## orthorhombic ordered BeTe0.5Se0.5 [Cmmm, No. 65]
PBEsol results
electron effective mass m*: 0.45 m_e

## cubic Ag3Cu [Pm-3m, No. 221]
r2SCAN results
density: 10.12 g/cm^3
mean distance to the closest neighbouring atom: 2.821 Å
lattice parameter a: 3.990 Å
average Cu-site bond length (12 nearest neighbors): 2.821 Å

## triclinic Ga3Zr4Hf2N3 [P1, No. 1]
r2SCAN+SOC results
volume: 16 Å³/atom

## Ca4Ir2Pt2C3N [Fmmm]
SG4 results
computed E_gap: 0.0 eV

## monoclinic SiO2 [C2, No. 5]
DD-r2SCANH results
remark: doubtful: the differences between the cells may be largely numerical noise or rounding
computed Eg^dir: 11.07 eV
experiment: SiO2 (P42/mnm): optical gap 8.75 eV (single crystal, 290 K, optical absorption threshold)

## trigonal ordered Ga0.25Al0.75As [P-3m1, No. 164]
PBEsol results
density of states within about 0.2 eV of the Fermi energy: 0.297 states/eV per atom

## cubic InB3N4 [P-43m, No. 215], under 12 GPa pressure
GFN1-xTB (tight binding) results
volume: 8 Å³/atom

## GeSi5C2 [P3m1]
r2SCAN results
volume: 15 Å³/atom

## cubic AgPd2Sb [Fm-3m, No. 225]
MACE-MPA-0 (machine-learned potential) results
Hill shear modulus: 19.84 GPa
Young's modulus (Voigt–Reuss–Hill average): 56.15 GPa
elastic stiffness c11: 122.5 GPa
elastic stiffness c12: 104.5 GPa
elastic stiffness c44: 33.44 GPa
Hill-averaged Poisson ratio: 0.415

## MnP-type NiSi [Pnma, No. 62], uniaxial ε_[001] = -3%, ε⊥ = 0
BEEF-vdW results
density of states within about 0.2 eV of the Fermi energy: 0.270 states/eV per atom
strain energy Es: 8.193 meV atom⁻¹
tension-positive uniaxial stress: -7.216 GPa

## tetragonal ZnBeGe2As4 [I-42m, No. 121]
r2SCAN results
lowest optical phonon frequency at Γ (imaginary shown as negative): 87.39 1/cm
average lattice thermal conductivity at 300 K: 28.75 W/mK
lattice thermal conductivity κ⊥ (normal to c) at 300 K: 30.46 W/mK
c-axis component of the lattice thermal conductivity tensor at 300 K: 25.34 W/mK
mean phonon thermal conductivity κph at 300 K, excluding phonon-isotope scattering: 30.32 W/mK

## orthorhombic InPO4 [C2221, No. 20]
SevenNet-0+D3(BJ) (machine-learned potential) results
bulk modulus B0: 15 GPa
experiment: InPO4 (Cmcm): bulk modulus 97 GPa (powder, synchrotron XRD in a diamond anvil cell)

## rhombohedral GaNiCuBa [R3m, No. 160]
GAM results
formation energy: 0.0 eV per atom

## rhombohedral ordered MgSn0.5Ge0.5Se3 [R3, No. 146]
vdW-DF-cx results
density of states within about 0.2 eV of the Fermi energy: 0.141 states/eV per atom

## orthorhombic Pd2Lu2Si [Immm, No. 71]
PET-OMAD-S (machine-learned potential) results
Hill shear modulus: 35.58 GPa
Young's modulus (Voigt–Reuss–Hill average): 96.61 GPa
Hill-averaged Poisson ratio: 0.357
isotropic aggregate VP: 3.921 km/s
speed of sound (shear waves, polycrystal): 1.846 km/s
Debye temperature derived from elastic moduli: 232.7 K

## tetragonal Mg4RbSb3 [P4/mmm, No. 123]
PBEsol results
computed E_gap: 0.7 eV

## hexagonal Ta2ZrC [P63/mmc, No. 194]
PET-OMat-S (machine-learned potential) results
volume: 16 Å³/atom

## monoclinic Tl3SbS3 [Cm, No. 8], using the In3SbS3 cell parameters
r2SCAN results
remark: without LO-TO splitting
maximum zone-center phonon frequency (no LO-TO splitting): 303 1/cm
experiment: unstrained Tl3SbS3 (R3m): highest zone-centre phonon 326 cm⁻¹ (powder, 77 K, infrared absorption)

## trigonal Dy2O2Se [P-3m1, No. 164]
HSE03 results
largest local magnetic moment (spin contribution): 4.911 μ_B
experiment: ordered moment 9 μB (for Dy, 1.5 K)

## Sc4Ga3N7 [Immm]
PBEsol results
volume: 10 Å³/atom

## trigonal Mg2CaPAs [P3m1, No. 156]
r2SCAN results
electron effective mass m*: 0.40 m_e

## tetragonal NbHfSi2As2 [P4mm, No. 99]
PBEsol results
elastic stiffness c33: 306.7 GPa
elastic stiffness c44: 88.85 GPa
isotropically averaged Drude plasma energy: 3.573 eV
intraband plasma frequency ωp (E ∥ ab): 4.155 eV
c-axis unscreened plasma energy: 1.941 eV
product of resistivity and electron mean free path, averaged over directions: 23.80 10⁻¹⁶ Ω m²

## trigonal ordered AlAs0.25Sb0.75 [P3m1, No. 156]
PET-OMat-S (machine-learned potential) results
elastic stiffness c44: 24.83 GPa
Hill-averaged Poisson ratio: 0.261
Vickers hardness predicted by an empirical model: 4.416 GPa
isotropic aggregate VP: 4.757 km/s
speed of sound (shear waves, polycrystal): 2.707 km/s
Debye temperature derived from elastic moduli: 293.2 K

## monoclinic In2SrO4 [P21, No. 4]
PBEsol results
volume: 15 Å³/atom
experiment: In2SrO4 (Pnma): volume 13.10 Å³/atom (diffraction)

## SrCaMg4P2As2 [Cm]
HSE06 results
remark: doubtful: it includes the strain energy of another functional's geometry
mixing enthalpy with respect to P3m1 CaMg2PAs and P3m1 SrMg2PAs: 5.030 meV atom⁻¹

## tetragonal NiCo2W [I4/mmm, No. 139]
PBEsol results
Debye temperature derived from elastic moduli: 474.8 K

## tetragonal Nb2N [P42/mnm, No. 136]
PBEsol+DMFT results
largest local d moment surviving at long times in the paramagnet: 0.078 μ_B
largest instantaneous d-electron local moment: 1.680 μ_B
mass enhancement factor: 1.112

## LiCo2Ge [Fm-3m]
r2SCAN results
density: 7.713 g/cm^3
mean distance to the closest neighbouring atom: 2.399 Å
lattice parameter a: 5.540 Å
average Co-site bond length (8 nearest neighbors): 2.399 Å
experiment: a = 5.673 Å (diffraction)

## rhombohedral ordered AlP0.6Sb0.4 [R3m, No. 160]
r2SCAN results
volume: 24 Å³/atom

## trigonal InPbCsCl6 [P312, No. 149]
TASK results
computed Eg^dir: 4.929 eV

## trigonal AgAu [P-3m1, No. 164]
PBEsol results
basal-plane ρλ: 7.922 10⁻¹⁶ Ω m²
ρλ along the c-axis: 11.42 10⁻¹⁶ Ω m²

## rhombohedral ordered CdS0.8Se0.2 [R3m, No. 160]
HISS results
computed Eg^dir: 2.092 eV